DFT results

* Ag2Ni3SbO8 (space group #166), at p = 4 GPa: PET-OMat-S (machine-learned potential) volume per atom 11.8 Å³/atom
* Sb2SeTe2 (space group R3m): DFT-LDA volume per atom 29.2 Å³/atom [expt.: Sb2SeTe2 (R-3m): volume = 30.32 Å³/atom (302 K, diffraction)]
* rhombohedral BFO (space group #161), biaxial ε_∥ = +1%, (0001) plane: DFT (PBE) volume per atom 12.9 Å³/atom [expt.: unstrained BiFeO3 (R3c): volume = 12.48 Å³/atom (diffraction)]
* Fe9Au2Ga10 (space group #12): DFT (PBE) volume per atom 14.2 Å³/atom
* HfZr3O8 (space group I-42m): SevenNet-l3i5 (machine-learned potential) volume per atom 11.6 Å³/atom
* In2SeS (space group #187), P-6m2 ordered phase, 33% dissimilar pairs: PET-OMat-S+D3(BJ) (machine-learned potential) volume per atom 27.8 Å³/atom
* TaMo3S5Se3 (space group P3m1), +2% biaxial strain in the (0001) plane: rev-vdW-DF2 volume per atom 19.8 Å³/atom
* GaAlAsSb (space group #156), +3.6% uniaxial deformation along [1-100]: DFT (PBE) volume per atom 27.6 Å³/atom
* Pt4GeSi (space group #12): PET-OMat-S (machine-learned potential) volume per atom 16.4 Å³/atom
* Fe3C2 (space group #139), biaxial ε_∥ = +0.5%, (001) plane: DFT (PBE) volume per atom 9.3 Å³/atom
* CdZnS2 (space group #46), biaxial ε_∥ = -4.5%, (100) plane: Stillinger-Weber (force field) volume per atom 21.0 Å³/atom
* In8As5Sb3 (space group #8): vdW-DF-cx volume per atom 31.3 Å³/atom
* ZnCd3S4 (space group #8), +2% uniaxial deformation along [001]: PET-OMat-S (machine-learned potential) volume per atom 24.8 Å³/atom
* Ba2ScTaO6 (space group #25), -3% uniaxial deformation along [100]: DFT (r2SCAN) volume per atom 13.9 Å³/atom
* Ru3RhAl4 (space group #229): MACE-MPA-0 (machine-learned potential) volume per atom 13.6 Å³/atom
* ilmenite-type manganese metastannate: SevenNet-l3i5 (machine-learned potential) (remark: not the ground state) volume per atom 12.6 Å³/atom [expt.: volume = 12.02 Å³/atom (diffraction)]
* arsenic pentafluoride (AsF5) (space group #87): PBE+D3(BJ) volume per atom 13.7 Å³/atom [expt.: AsF5 (P63/mmc): volume = 15.42 Å³/atom (diffraction)]
* Nowotny–Juza lithium zinc phosphide, +2.25% uniaxial deformation along [110]: DFT (PBE) volume per atom 16.1 Å³/atom [expt.: unstrained LiZnP (F-43m): volume = 16.08 Å³/atom (diffraction)]
* InAlC (space group F-43m): r²SCAN+SOC volume per atom 16.4 Å³/atom
* Ti3WNi2Al6 (space group P2/m): PET-OMat-S (machine-learned potential) volume per atom 14.7 Å³/atom
* trigonal Te (space group P3121): SevenNet-0 (machine-learned potential) (remark: doubtful: it relaxed to a cell whose proportions differ from the given one's by over 8%) volume per atom 33.1 Å³/atom [expt.: volume = 34.00 Å³/atom (diffraction)]
* α-quartz germanium oxide, biaxial ε_∥ = +2%, (0001) plane: SevenNet-0 (machine-learned potential) volume per atom 14.8 Å³/atom [expt.: unstrained GeO2 (P3221): volume = 13.53 Å³/atom (diffraction)]
* PbSnSe2 (space group #166): PET-OMAD-S (machine-learned potential) volume per atom 27.4 Å³/atom
* Cu2GaAlO4 (space group #164): DFT (PBE) volume per atom 10.8 Å³/atom